DFT results

We ran PET-OMat-S (machine-learned potential) on GaN2Y (#164) and found that its atomic volume is 12.3 A^3/atom.

When GaIn3SSe3 (#156) (+3% (0001) biaxial strain) is calculated with r2SCAN+rVV10, the atomic volume is 28.4 A^3/atom.

When L10 MnPt is calculated with SevenNet-l3i5 (machine-learned potential) (remark: not the ground state), the atomic volume is 15.2 A^3/atom. In experiments on MnPt (P4/mmm), the volume is 14.66 Å³/atom (diffraction).

When B2NSb (C2/m) is calculated with r2SCAN+rVV10 (remark: doubtful: the cells may differ in a second way, such as a distortion that only some of them made, so their differences needn't come from the stated change), the atomic volume is 12.9 A^3/atom.

When SnTe4V (#10) is calculated with PBE+D3(BJ), the atomic volume is 27.5 A^3/atom.

We ran PET-OMat-S (machine-learned potential) on Li4NbO4 (#87) (+2% (001) biaxial strain) and found that its atomic volume is 11.2 A^3/atom.

We ran DFT-PBE on O6Si2Zr (#21) and found that its atomic volume is 17.4 A^3/atom.

When Si2Sr (#213) is calculated with DFT-PBEsol, the atomic volume is 22.9 A^3/atom. Measurements on Si2Sr (P4132) find a volume of 23.26 Å³/atom (diffraction).

When Ca2O6TiZr (#87) is calculated with DFT-PBE, the atomic volume is 12.5 A^3/atom.

When ordered Zr0.5Ti0.5N (#12) (uniaxial strain ε = -4.5% along [001]) is calculated with PET-MAD-S 1.6 (machine-learned potential), the atomic volume is 10.7 A^3/atom.

We ran DFT-PBEsol on HgIn2Te4 (Ama2) and found that its atomic volume is 34.5 A^3/atom. Experimentally, HgIn2Te4 (I-4) has a volume of 33.81 Å³/atom (diffraction).

When As2In3P (#156) is calculated with SevenNet-0 (machine-learned potential), the atomic volume is 28.4 A^3/atom.

We ran DFT-PBE on YSc3Al2N6 (C2) (+1% biaxial strain in the (001) plane) and found that its atomic volume is 11.3 A^3/atom.

We ran DFT-PBEsol on AlGa2N3 (#119) and found that its atomic volume is 11.1 A^3/atom.

When Se8Sn3Zr (#164) is calculated with MACE-MPA-0+D3(BJ) (machine-learned potential), the atomic volume is 25.5 A^3/atom.

We ran DFT-r2SCAN on CdNiTi (#189) and found that its atomic volume is 15.4 A^3/atom.

When AlGaN3Sc (#15) is calculated with DFT-r2SCAN, the atomic volume is 9.8 A^3/atom.

When ordered ZnS0.875Se0.125 (#156) is calculated with PET-OMAD-S (machine-learned potential), the atomic volume is 19.6 A^3/atom.

We ran non-SCC DFTB (tight binding) on orthorhombic tridymite (SiO2) (C2221) and found that its atomic volume is 13.9 A^3/atom. Measurements on it find a volume of 15.08 Å³/atom (diffraction).

We ran DFT-PBE on HfO4W (#65) (-1.5% (001) biaxial strain) and found that its atomic volume is 12.1 A^3/atom.

We ran AM05 on Hf3CN2 (C2/m) (-2% biaxial strain in the (001) plane) and found that its atomic volume is 11.3 A^3/atom.

When Rb2NaGdF6 (I4/m) is calculated with PBE+U, the atomic volume is 18.7 A^3/atom.

When AlMn (#221) is calculated with MS2, the atomic volume is 12.5 A^3/atom.

When Ga2La (#191) is calculated with DFT-PBE, the atomic volume is 24.3 A^3/atom. When it is measured, the volume is 23.79 Å³/atom (diffraction).